DFT results

[SCAN] Ni3Co3FeMn in #99, (001) plane strained biaxially by +2.4%: net spin moment = 1.69 μB per atom
[SCAN+rVV10] NaBe4As3 in R-3m: theoretical direct band gap = 1.905 eV
[rev-vdW-DF2] Hf3ZrS7Se in P3m1: median photon energy hν for optical transitions = 3.403 eV, direction-averaged hole mass m_h (harmonic mean) = 0.312 mₑ
[HSE06 hybrid DFT] CdLiBN2 in #119: volumetric mass density = 3.570 g/cm^3, nearest-neighbor distance averaged over all atoms = 1.689 angstrom, lattice parameter a = 4.010 angstrom, cell parameter along the c axis = 9.150 angstrom, mean Cd-site bond distance (CN = 4) = 2.220 angstrom
[PET-OMat-S (machine-learned potential)] SnGa7Ba2 in #115 (remark: without LO-TO splitting): highest Γ-point phonon frequency = 186 cm^-1
[r²SCAN+D3(BJ)] CeNF in #166, lattice fixed to that of ThNF (remark: doubtful): electron band mass = 7.57 mₑ
[vdW-DF-C09] VCr4Mo2 in R-3m: theoretical band-gap energy = 0.00 eV
[DFT-LDA] α-NaN3: volume per atom = 12.7 A^3/atom
[TM] Pd3Ca2As in #166, lattice fixed to that of Ca2Ni3As: near-Fermi-level density of states (DOS, window half-width ≈ 0.2 eV) = 0.414 states/eV per atom
[r2SCAN meta-GGA] LuNiPd3In in R3m: near-Fermi-level density of states (DOS, window half-width ≈ 0.2 eV) = 0.562 states/eV per atom
[DFT-LDA] CS2 in #136, at a pressure of 2 GPa: lowest zone-center optical phonon frequency (negative if imaginary) = 82.31 cm^-1
[DFT (PBEsol)] In2Ca2SrAs4 in #1, Cm ordering: energy relative to the ordered C2/m structure = -5.530 meV atom⁻¹
[r2SCAN meta-GGA] Zn3MgS4 in Cmmm: absorption edge at α = 10 μm⁻¹ = 3.217 eV, power reflection coefficient at 589 nm = 24.90 %, index of refraction at 589 nm = 2.992, extinction coefficient κ (λ = 589 nm) = 0.029, index of refraction at 193 nm = 2.149, extinction coefficient κ (λ = 193 nm) = 2.454
[r²SCAN0] AlSiO3 in #162, (0001) plane strained biaxially by +1.5%: theoretical direct band gap = 8.130 eV
[vdW-DF2] fluorite-type PbO2, at a pressure of 3 GPa: near-Fermi-level density of states (DOS, window half-width ≈ 0.2 eV) = 0.454 states/eV per atom, ⟨v_F⟩ = 1.825 10⁵ m/s
[WC] RhCo3Ag3Pt in P-4m2: near-Fermi-level density of states (DOS, window half-width ≈ 0.2 eV) = 1.139 states/eV per atom, spin polarisation in the vicinity of the Fermi level = -65.64 %, largest atomic spin magnetic moment = 1.902 Bohr magnetons
[HSE06+D3(BJ)] InLuTe3 in #36 (remark: doubtful: it includes the strain energy of another functional's geometry): E_f = -0.93 eV per atom
[r2SCAN meta-GGA] MoWCoNi2Si4 in C2, at 4 GPa: volume per atom = 13.6 A^3/atom
[r2SCAN meta-GGA] Nb3TiC2N2 in P3m1: power reflection coefficient at 589 nm = 41.80 %, index of refraction at 589 nm = 3.637, extinction coefficient κ (λ = 589 nm) = 1.869, index of refraction at 193 nm = 2.265, extinction coefficient κ (λ = 193 nm) = 2.152
[DFT (PBEsol)] ZnTi8C4 in #87: volume per atom = 13.1 A^3/atom
[DFT (PBEsol)] PbCd6S3Te4 in #160: E_f = -0.39 eV per atom
[r2SCAN meta-GGA] Ni2PtFeSi5 in #44 (remark: doubtful): largest atomic spin magnetic moment = 1.786 Bohr magnetons
[DFT (PBEsol)] inverse spinel Fe3O4, under uniaxial strain of -1% in the [110] direction: volume per atom = 10.1 A^3/atom [experimental value: unstrained Fe3O4 (Fd-3m): volume = 10.57 Å³/atom (diffraction)]
[AM05] Ag3PO4 in #215: volume per atom = 14.3 A^3/atom [experimental value: Ag3PO4 (P-43n): volume = 13.68 Å³/atom (diffraction)]